Compound	Space group	Case	Method	Remark	Result	measured
RbLi₂AcBi₂	C2/m, #12	-	DFT-r2SCAN	-	calculated band gap 1.03 eV	-
Rh₂AgZn₃	Cmmm, #65	-	PET-MAD-S 1.6 (machine-learned potential)	without LO-TO splitting	highest zone-center phonon frequency 227 cm-1	-
MgNi₆Ga₈(101̄1) surface	R3̄, #148	film 11.2 angstroms in thickness	DFT-HSE06	doubtful: it includes the strain energy of another functional's geometry	surface energy 1.68 J/m2	-
ScInN2	P3m1	(11-20) surface, 3.6 Å film	DFT-HSE06	-	calculated smallest direct gap 2.379 eV	-
aluminum tetraoxycarbide	Cmc2₁, #36	-	HISS	-	calculated widest gap near the Fermi level 5.934 eV; calculated gap between filled and empty levels 5.934 eV	-
strontium zinc oxide(100) surface	Pnma, #62	film 5.8 angstroms in thickness	DFT-HSE06	doubtful: the cells may differ in a second way, such as a distortion that only some of them made, so their differences needn't come from the stated change	calculated smallest direct gap 2.982 eV	SrZnO2 (Pnma): band gap = 3.95 eV (nanostructure, optical absorption edge)
Sn8GeSi7	P-4	neutral Sn vacancy (site 1 of 4), 32-atom cell, from the pure elements	DFT-PBEsol	-	formation energy 3.02 eV	-
Sc2SiS	R-3m	(11-20) surface, 3.7 Å film	DFT-HSE06	-	calculated band gap 0.85 eV	-
Pd₈GaGe₂	Immm, #71	-	DFT-PBEsol	-	formation energy -0.50 eV/atom	-
chalcopyrite MgSiP2	I-42d	Re substituting for Mg, 25% Re	DFT-HSE06	-	calculated gap between filled and empty levels 0.000 eV	-
FrRbO₄(010) surface	C2/m, #12	film 6.4 angstroms in thickness	MS0	-	density of states within about 0.2 eV of the Fermi level 2.221 states/eV per atom	-
GeSiN2O	Pc	F substituting for O (next to 1 Ge and 1 Si), 1 in 8	r²SCAN+D3(BJ)	-	net spin moment of the cell 1 μB; largest spin moment on one atom 0.130 μB	-
platinum digermanide(311) surface	Fm3̄m, #225	film 9.0 angstroms in thickness	TM	-	density of states within about 0.2 eV of the Fermi level 0.393 states/eV per atom	-
La5PAs4	Immm	-	DFT-r2SCAN	without LO-TO splitting	highest zone-center phonon frequency 237 cm-1	-
CaAg₅In	I4̄m2, #119	neutral calcium-site vacancy, supercell size: 28 atoms	DFT-r2SCAN	-	mean outward shift of the defect site's first shell of neighbours -0.061 Å; largest shift of a host atom 0.194 Å	-
ordered GaTe₀.₅Se₀.₅	Pnma, #62	two-dimensional crystal, 1 ML	DFT (LDA)	-	ionization energy 5.62 eV	-
Ba₂SrIn	P4/mmm, #123	europium atom occupying a strontium lattice site, substitution level 1/8	DFT-HSE06	-	substitution energy 0.09 eV	-
L21 ScNi₂Al	-	-	DFT-r2SCAN	-	density of states within about 0.4 eV of the Fermi level 0.613 states/eV per atom	-
SrV₃O₈	C2/m, #12	-	r²SCAN+SOC	-	net magnetic moment 0.08 μB/atom	-
Ca4Mg5Sc	P4/mmm	(110) surface, 10.7 Å film	DFT-PBEsol	-	work function 3.21 eV	-
Fe₂Ni₇(0001) surface	P3̄1m, #162	film 18.1 angstroms in thickness	DFT-r2SCAN	-	net magnetic moment 1.22 μB/atom	-
Nb₄Pt₅Ge₅	P1, #1	neutral oxygen interstitial, 28-atom supercell, elemental reference states	DFT-HSE06	doubtful: it includes the strain energy of another functional's geometry	formation energy -0.76 eV	-
Sc₂TiB₆	P6/mmm, #191	-	TM	doubtful: it includes the strain energy of another functional's geometry	formation energy -0.96 eV/atom	-
InGa2N2As	Imm2	-	DFT-r2SCAN	-	volume 16.0 Å³/atom	-
AgSnMnTe3	P21/m	(001) surface, 9.3 Å film	HISS	-	calculated band gap 0.00 eV	-
calcium pyrotantalate	Fd3̄m, #227	antimony atom occupying a calcium lattice site, substitution level 1/8	vdW-DF2	-	net spin moment of the cell 0.996 μB; largest spin moment on one atom 0.134 μB	-
ditungsten boride	I4/mcm, #140	strontium atom occupying a tungsten lattice site, substitution level 1/16	OFR2	doubtful: it includes the strain energy of another functional's geometry	substitution energy 5.54 eV	-
GeC	P2/m	neutral Ge vacancy (site 1 of 2), 32-atom cell	r²SCAN+D3(BJ)	-	largest shift of a host atom 0.904 Å	-
La₄Sc	I4/mmm, #139	-	PET-OMat-S (machine-learned potential)	-	formation energy 0.04 eV/atom	-
Hf₃Sn₂S₅Se₅	P3m1, #156	-	DFT-HSE06	-	calculated widest gap near the Fermi level 1.022 eV; calculated gap between filled and empty levels 1.022 eV	-
Ti₅InBi₂	C2/c, #15	-	DFT (LDA)	-	density of states within about 0.4 eV of the Fermi level 1.080 states/eV per atom	-
Sn₂Ge₃Si₇	Pm, #6	gallium atom occupying a germanium lattice site (site 2 of 3), substitution level 1/6	DFT (LDA)	doubtful: it includes the strain energy of another functional's geometry	substitution energy 0.24 eV	-